Crystal & Space group & Theory & Remark & Result & measured \\
\hline
WCo$_{3}$ & P$\bar{6}$m2 & HSE & doubtful: it relaxed to a cell whose proportions differ from the given one's by over 8% & volume 14 Å³ per atom & WCo3 (P63/mmc): volume = 11.69 Å³/atom (diffraction) \\
TiCo$_{2}$Al & P4/mmm & r²SCAN & doubtful & formation energy -0.6 eV per atom & TiCo2Al (Fm-3m): formation enthalpy = -220 kJ/mol (powder, 298 K, high-temperature direct synthesis calorimetry) \\
CoAsO4 & P2/m & GW (G0W0 from HSE06) & - & calculated band gap 4.5 eV & - \\
Co4Pt3 & I4/mmm & GGA-PBEsol & - & calculated band gap 0.0 eV & - \\
RhPS & Pmn2$_{1}$ & GGA-PBEsol & - & bulk modulus 179 GPa & - \\
ScYAsSb & R3m & HSE & - & elastic constant C33 125.9 GPa; elastic constant C44 60.53 GPa; Poisson's ratio (Hill average) 0.242; longitudinal speed of sound in a polycrystal 5.017 km/s; transverse speed of sound in a polycrystal 2.928 km/s; elastic Debye temperature 331.4 K & - \\
MoFe2Pt & I-4m2 & LDA & - & density of states within about 0.2 eV of the Fermi level 0.996 states/eV per atom; mean Fermi velocity 3.115 10⁵ m/s; spin polarisation near the Fermi level -7.80 %; largest spin moment on one atom 1.736 μB; magnetocrystalline anisotropy (positive for an easy axis) -0.052 meV/atom; magnetocrystalline anisotropy per volume (positive for an easy axis) -0.672 MJ/m³ & - \\
La$_{4}$GeP$_{2}$Se & P2/m & vdW-DF-C09 & - & calculated band gap 0.0 eV & - \\